Simulation summary

WGeSi (C2/m), (010) plane strained biaxially by +1.2%
functional: PBEsol
DOS within ~0.4 eV of E_F: 0.215 states/eV per atom
total energy per atom referenced to zero strain: 5.733 meV/atom
mean in-plane stress (negative in compression): 5.247 GPa

Ga2TeSe (P3m1), +1.6% axial strain in the [11-20] direction
functional: HSE06@PBE
calculated bandgap: 0.29 eV
expt.: GaTe0.5Se0.5 (alloy, monoclinic, C2/m): band gap = 1.8 eV (nanostructure, photoluminescence)

Nb2Mo2Se5Te3 (Pm), +0.8% axial strain in the [001] direction
functional: PBE+D3(BJ)
lattice parameter a: 5.939 Å
lattice parameter b: 3.416 Å
cell length c: 13.13 Å
ρ_calc: 7.201 g/cm3
mean NN distance: 2.607 Å
minimum first-shell coordination distance d_min of Mo: 2.541 Å

La2TiNiO6 (P4/mmm)
functional: CHGNet 0.3.0 (machine-learned potential)
modulus of rigidity (Hill average): 52.42 GPa
VRH-averaged elastic modulus E: 142.1 GPa
C11: 296.1 GPa
C12: 101.9 GPa
C13: 105.7 GPa
C33: 261.8 GPa

Ta4WCN4 (P3m1)
functional: LDA
formation energy per atom: -1.15 eV/atom

InTiO3 (Pm-3m)
functional: r2SCAN
DOS within ~0.2 eV of E_F: 0.263 states/eV per atom

Bi8Te9 (R-3m), (0001) plane strained biaxially by -1%
functional: r2SCAN+D3(BJ)
out-of-plane strain normal to (0001): 1.189 %

CdTeMoO6 (P-42_1m), -4.5% biaxial strain parallel to (001), zero out-of-plane strain
functional: GLLB-SC
electron effective mass m*: 1.40 mₑ

MgCdIn4O8 (F-43m), same cell size and shape as MgCdGa4O8
functional: HSE06@PBE
calculated bandgap: 3.70 eV

Ba3Sn2TiO9 (P4/mmm)
functional: HSE06
calculated bandgap: 2.96 eV

CdHgSTe (P3m1)
functional: Stillinger-Weber (force field)
mean atomic volume: 29.1 Å3/atom

HfVO4 (P2_1), FM ordering
functional: HSE06
largest local magnetic moment (spin contribution): 1.041 μ_B

Cd2ZnF6 (Immm)
functional: GLLB-SC
electron effective mass m*: 0.47 mₑ

NbPtSe2Te2 (P3m1)
functional: PBE
DOS within ~0.2 eV of E_F: 0.500 states/eV per atom

H4MnO2Cl2 (C2/m)
functional: PBE
average of the 2 shortest interatomic distances from the Mn site: 2.139 Å

Zn3SSe2 (Cmc21), -4.5% biaxial strain in the (100) plane, other dimensions held
functional: PBE
electron effective mass m*: 0.14 mₑ